Computed values

hexagonal GST (space group P-3m1, no. 164), 300 K by r2SCAN+rVV10 -> κph ∥ a 1.9 W/m-K, lattice contribution to the b-axis thermal conductivity 1.9 W/m-K, phonon thermal conductivity parallel to c 0.64 W/m-K [experiment: Ge2Sb2Te5 (P-3m1): thermal conductivity = 0.45 W/(m K) (film, 300 K, less the electrons' part, total conductivity less the Wiedemann-Franz electronic part), thermal conductivity = 0.47 W/(m K) (film, 295 K, less the electrons' part, time-domain thermoreflectance)]